Simulation summary

1. MgCu$_{2}$In in No. 194, point defect Mg$_{In}^{0}$, 32-atom supercell, elemental reference states: HSE06 hybrid DFT (remark: doubtful: it includes the strain energy of another functional's geometry) ΔE$_{f}$ 0.19 eV
2. 4H-AgI in P63mc, sheet, 4 layers: HISS calculated band gap 3.14 eV; vs experimental value: bulk AgI (phase not stated): band gap 2.9 eV (298 K, direct)
3. Al$_{3}$B$_{3}$P$_{4}$As$_{2}$ in No. 8, point defect Cd$_{Al}$ (site 1 of 3), 1-in-6 replacement: r2SCAN meta-GGA substitution energy E$_{sub}$ 1.63 eV
4. inverse spinel nickel(II) aluminate in No. 74, point defect Li$_{i}^{0}$, 28-atom host supercell: r2SCAN meta-GGA largest host-atom relaxation distance 1.252 Å
5. CaAu$_{3}$Sn$_{3}$ in No. 11, (010)-oriented surface, 4.7 Å thick film: HSE06 hybrid DFT electron work function 3.22 eV
6. In8P5Sb3 in Cm, neutral In vacancy (site 2 of 8), 32-atom cell, from the pure elements: PET-MAD-S 1.6+D3(BJ) (machine-learned potential) ΔE$_{f}$ 2.17 eV
7. CdSn3Te4 in P4/mmm, Cu substituting for Sn (site 1 of 2), 1 in 12: r2SCAN meta-GGA N(E) within ~0.4 eV of E$_{F}$ 0.254 states/eV per atom
8. Nb$_{6}$Mo$_{5}$Co in No. 12: r2SCAN+rVV10 N(E) within ~0.4 eV of E$_{F}$ 0.635 states/eV per atom
9. Ru$_{2}$CuZn$_{9}$ in No. 123, point defect V$_{Ru}^{0}$, 48-atom host supercell: optPBE-vdW N(E) within ~0.4 eV of E$_{F}$ 0.399 states/eV per atom
10. LaNiIn in No. 189: HSE06 hybrid DFT (remark: doubtful: it includes the strain energy of another functional's geometry) ΔE$_{f}$ -0.53 eV atom⁻¹
11. Mg$_{3}$AlB$_{8}$ in No. 191: PBEsol+D3 N(E) within ~0.4 eV of E$_{F}$ 0.190 states/eV per atom
12. cadmium carbodiimide (CdCN$_{2}$) in No. 12: HSE06 hybrid DFT volume 13.4 Å3/atom; vs experimental value: CdCN2 (R-3m): volume 13.10 Å³/atom (diffraction)